Computed values

[DFT-r2SCAN] willemite-II Si3N4 (I-43d, #220): calculated minimum direct band gap = 4.932 eV [experimental value: Si3N4 (Fd-3m): band gap = 5.05 eV]